We ran r²SCAN on HfGe₃O₈ in No. 71 (remark: doubtful: it includes the strain energy of another functional's geometry) and found that its ΔE_f is -2.3 eV atom⁻¹.
We ran LDA on K₃Cl₂I in No. 187 and found that its ΔE_f is -1.9 eV atom⁻¹.
We ran PBE+D3(BJ) on Bi₂Te₂S in No. 160 and found that its ΔE_f is -0.3 eV atom⁻¹.
We ran PBE+U on CsFeRhF₆ in No. 74 and found that its ΔE_f is -2.5 eV atom⁻¹.
We ran rSCAN on CrB-type calcium monosilicide (remark: doubtful: it includes the strain energy of another functional's geometry) and found that its ΔE_f is -0.6 eV atom⁻¹. When it is measured, the formation enthalpy is -99.21 kJ/mol (powder, 298 K, Knudsen effusion mass spectrometry and microbalance).
When NiS in Fm-3m is calculated with r²SCAN, the ΔE_f is -0.3 eV atom⁻¹. As measured, NiS (α) has a formation enthalpy of -0.425 eV/atom.
We ran MACE-MPA-0 (machine-learned potential) on WVSeTe₃ in No. 156 (remark: doubtful: it includes the strain energy of another functional's geometry) and found that its ΔE_f is -0.3 eV atom⁻¹.
We ran LDA on InBiC₃N₆ in No. 161 (remark: doubtful: it includes the strain energy of another functional's geometry) and found that its ΔE_f is 0.0 eV atom⁻¹.
We ran PW91 on ZrCo₄Al₈ in No. 139 and found that its ΔE_f is -0.5 eV atom⁻¹.
We ran PET-OMat-S (machine-learned potential) on ordered Zr₀.₅Hf₀.₅N in No. 123 and found that its ΔE_f is -1.8 eV atom⁻¹.
We ran r²SCAN on TaWIr₂ in No. 123 (remark: doubtful: it includes the strain energy of another functional's geometry) and found that its ΔE_f is -0.5 eV atom⁻¹.
When Ti7V in P-6m2 is calculated with PET-OMat-S (machine-learned potential), the ΔE_f is 0.1 eV atom⁻¹.
We ran GGA-PBEsol on Rb₄GaVF₁₂ in No. 164 and found that its ΔE_f is -2.8 eV atom⁻¹.
We ran GGA-PBE on ordered HgS₀.₂Te₀.₈ in No. 160 and found that its ΔE_f is -0.1 eV atom⁻¹.
We ran PBE+D4 on ordered InP₀.₅Sb₀.₅ in No. 160 (remark: doubtful: it includes the strain energy of another functional's geometry) and found that its ΔE_f is 0.0 eV atom⁻¹.
When K₄SnS₄ in No. 215 is calculated with GGA-PBEsol, the ΔE_f is -1.0 eV atom⁻¹.
We ran GGA-PBEsol on Li₂NbBiSe₆ in No. 148 and found that its ΔE_f is -0.5 eV atom⁻¹.
We ran SCAN on Sn3As4 in P63/m (remark: doubtful: it includes the strain energy of another functional's geometry) and found that its ΔE_f is 0.2 eV atom⁻¹.
We ran GGA-PBE on TaNbO₅ in No. 12 (C2/m-ordered, unlike-pair fraction 100%) and found that its ΔE_f is -2.7 eV atom⁻¹.
When LaBiAl₂O₆ in No. 132 is calculated with LDA, the ΔE_f is -3.0 eV atom⁻¹.
When CaZn₃O₄ in No. 6 is calculated with MACE-MPA-0 (machine-learned potential), the ΔE_f is -1.9 eV atom⁻¹.
When RbScF₄ in No. 127 is calculated with LDA, the ΔE_f is -3.8 eV atom⁻¹.
When In4SeS3 in Pm is calculated with r²SCAN (remark: doubtful: it includes the strain energy of another functional's geometry), the ΔE_f is -0.7 eV atom⁻¹.
We ran r²SCAN on TaSbS5 in I4mm (remark: doubtful: it includes the strain energy of another functional's geometry) and found that its ΔE_f is -0.2 eV atom⁻¹.